At the LDA level, MgMn2S4 (space group Fd-3m) shows an a-axis length of 9.750 Å, a density ρ of 3.761 g/cm³, a mean distance to the closest neighbouring atom of 2.309 Å, a minimum first-shell coordination distance d_min of Mg of 2.368 Å and a longest Mg–neighbour distance in the first coordination sphere of 2.368 Å.

At the r²SCAN level, Sn3Si5C4Ge4 (space group P3m1) (at 5 GPa) shows an a-axis length of 3.594 Å, a lattice parameter c of 24.23 Å, a density ρ of 5.115 g/cm³ and a mean distance to the closest neighbouring atom of 2.139 Å.

According to PET-OMat-S (machine-learned potential), Ba3HfSn2O9 (space group P4/mmm) (-1% biaxial strain in the (001) plane) has a mean atomic volume of 14.5 Å³/atom.

According to GW (G0W0 from PBE), hexagonal BN (at 2 GPa) has a calculated direct gap E_g,dir of 4.675 eV. In experiments on BN (hexagonal (layered), P63/mmc), the smallest direct gap is 6.42 eV (film, 300 K, photocurrent excitation spectroscopy).